Simulation summary

Compound & Symmetry & Case & Functional & Volume [Å³/atom] & lab value \\
\hline
Zr4NiCu & P4/mmm & - & HSE06 & 19.0 & - \\
Zr$_{2}$HfSiO$_{8}$ & I-42m & at a pressure of 5 GPa & PBEsol & 10.3 & - \\
In$_{2}$CdTe$_{2}$Se$_{2}$ & C2 & - & r²SCAN & 33.0 & - \\
platinum monosulfide & P4$_{2}$/mmc & - & BEEF-vdW & 19.3 & volume 18.36 Å³/atom (diffraction) \\
NbGa & Cmcm & - & HISS & 16.2 & - \\
ZnRh2Ga & Fm-3m & - & N12 & 13.3 & - \\
VPd2 & Immm & -2.4% uniaxial strain along [001] & rev-vdW-DF2 & 14.2 & unstrained VPd2 (Immm): volume 14.18 Å³/atom (diffraction) \\
Zn$_{2}$NiAg & P4/mmm & - & HSE03 & 13.9 & - \\